First-principles data

| compound | space group | case | theory | remark | result | experiment |
|---|---|---|---|---|---|---|
| Zr3Mg | Pmmm | fixed Zr3Zn cell | LDA | doubtful | Fermi-surface average of vF 3.108 10⁵ m/s | - |
| HgSiF6 | R-3 | - | LDA | doubtful: it includes the strain energy of another functional's geometry | E_f -2.78 eV/atom | - |
| NaLi3Cl4 | Imm2 | - | PBEsol | - | calculated VBM–CBM gap 5.20 eV | - |
| BaHfP2 | C2/m | - | r²SCAN | - | a 6.873 Å; unit-cell edge length b 3.966 Å; lattice parameter c 7.570 Å; density 6.379 g/cm³; mean nearest-neighbour (NN) spacing 2.809 Å; average nearest-neighbor distance around Hf (CN = 6) 2.687 Å | - |
| W3VSi4 | Pmmm | - | PBEsol | - | E_f -0.02 eV/atom | - |
| MgLaCuP2 | P3m1 | - | r2SCAN+SOC | - | atomic volume 20.6 Å³/atom | - |
| CuAgGeS2Te | Cm | +1.5% biaxial strain in the (010) plane | r²SCAN | - | longest Ge bond length in the first coordination shell 2.252 Å; εzz (z normal to the (010) plane) -1.124 % | - |
| NiPtGe | F-43m | fixed PdPtGe cell | PBEsol+DMFT | - | long-time d-shell moment in the paramagnet (maximum over sites) 0.120 μ_B; largest unscreened (instantaneous) d-shell local moment 0.998 μ_B; quasiparticle mass renormalization 1.357 | - |
| BaMg2S3 | Immm | - | evGW0@PBEsol | - | calculated VBM–CBM gap 3.44 eV | - |
| MgZnSSe | R3m | - | r²SCAN | - | atomic volume 22.7 Å³/atom | - |
| antiperovskite Sc3InN | - | ε_[111] = -1%, uniaxial | mBEEF | - | atomic volume 17.8 Å³/atom | unstrained Sc3InN (Pm-3m): volume 17.60 Å³/atom (diffraction) |
| Sc2STeSe | P2/m | - | r²SCAN | doubtful: it includes the strain energy of another functional's geometry | E_f -1.80 eV/atom | - |
| Y6Pd2LiAg3 | I4mm | - | LDA | - | E_f -0.47 eV/atom | - |
| Mg2CdHg4Se7 | R3m | - | HSE12s | - | calculated VBM–CBM gap 0.68 eV | - |
| Fr2AgScBr2Cl4 | I4/mmm | - | PBEsol | - | bulk modulus B 28 GPa | - |
| NaLiCo2O4 | R-3m | m/n superlattice, m = 1, n = 1 | r²SCAN | - | density 5.109 g/cm³; mean nearest-neighbour (NN) spacing 1.991 Å; a 2.846 Å; lattice parameter c 29.45 Å; average nearest-neighbor distance around Li (CN = 6) 2.098 Å; average nearest-neighbor distance around Na (CN = 6) 2.296 Å | - |